Computed values

PBE run on PdNiGe2 (space group P21/m) finished: average volume per atom = 15.2 A^3/atom
PBE run on bcc tantalum finished: average volume per atom = 18.3 A^3/atom [experimental value: volume 18.01 Å³/atom (diffraction)]
GFN1-xTB (tight binding) run on trigonal titanium disulfide (space group No. 164) (remark: doubtful: it relaxed to a cell whose proportions differ from the given one's by over 8%) finished: average volume per atom = 17.3 A^3/atom [experimental value: volume 19.14 Å³/atom (diffraction)]
PBE run on wurtzite indium nitride (space group No. 186) finished: average volume per atom = 16.3 A^3/atom [experimental value: volume 15.39 Å³/atom (diffraction)]
MACE-MPA-0 (machine-learned potential) run on SiSSe (space group I212121) finished: average volume per atom = 25.4 A^3/atom
PET-OMat-S+D3(BJ) (machine-learned potential) run on tetragonal Al4P3As (space group No. 115) finished: average volume per atom = 20.9 A^3/atom
PBEsol run on monoclinic Ga5As4Sb (space group No. 8), +3% [010] uniaxial strain finished: average volume per atom = 24.4 A^3/atom
vdW-DF-cx run on δ′-niobium nitride (space group No. 194), under 5 GPa pressure finished: average volume per atom = 10.4 A^3/atom [experimental value: NbN (P63/mmc) at ambient pressure: volume 10.55 Å³/atom (diffraction)]
PBE run on monoclinic Al3Y2BN6 (space group No. 8) finished: average volume per atom = 12.4 A^3/atom
SevenNet-l3i5 (machine-learned potential) run on trigonal Sn2Fe6Ti3C (space group No. 164) finished: average volume per atom = 13.2 A^3/atom
SevenNet-0 (machine-learned potential) run on rutile niobium dioxide finished: average volume per atom = 12.2 A^3/atom [experimental value: NbO2 (I41/a): volume 11.72 Å³/atom (diffraction)]
r2SCAN run on orthorhombic MoW (space group No. 67), ε_biax = +0.8% in the (001) plane finished: average volume per atom = 15.9 A^3/atom
PBEsol run on tetragonal TiHf2CN2 (space group No. 107), ε_biax = +1% in the (001) plane finished: average volume per atom = 11.2 A^3/atom
SevenNet-0 (machine-learned potential) run on tetragonal Sb2S2Te (space group No. 139), under 1 GPa pressure finished: average volume per atom = 24.9 A^3/atom
PBEsol run on GeHf2O6 (space group C2) finished: average volume per atom = 16.9 A^3/atom
PBE run on cubic strontium stannate (space group No. 221) finished: average volume per atom = 14.1 A^3/atom [experimental value: SrSnO3 (Pnma): volume 13.13 Å³/atom (diffraction)]
PBE run on tetragonal In5P4As (space group No. 119) finished: average volume per atom = 27.0 A^3/atom
PET-OMat-S (machine-learned potential) run on monoclinic LuYLa2O6 (space group No. 6), ε_biax = +1.6% in the (100) plane finished: average volume per atom = 15.1 A^3/atom
bond-order (force field) run on trigonal Zn3CdTe4 (space group No. 156), ε_biax = +2.4% in the (0001) plane finished: average volume per atom = 29.8 A^3/atom
PBE+U run on orthorhombic Mn2Ba3O5 (space group No. 71) finished: average volume per atom = 17.5 A^3/atom
PBEsol run on tetragonal LuSi2NbO8 (space group No. 119) finished: average volume per atom = 10.7 A^3/atom
PBE run on orthorhombic WMoN2 (space group No. 44) finished: average volume per atom = 10.3 A^3/atom
PET-OMat-S (machine-learned potential) run on WP2 (space group C2/m) finished: average volume per atom = 14.9 A^3/atom [experimental value: volume 14.60 Å³/atom (diffraction)]
revTPSS run on tetragonal GeZrN2 (space group No. 123) finished: average volume per atom = 12.0 A^3/atom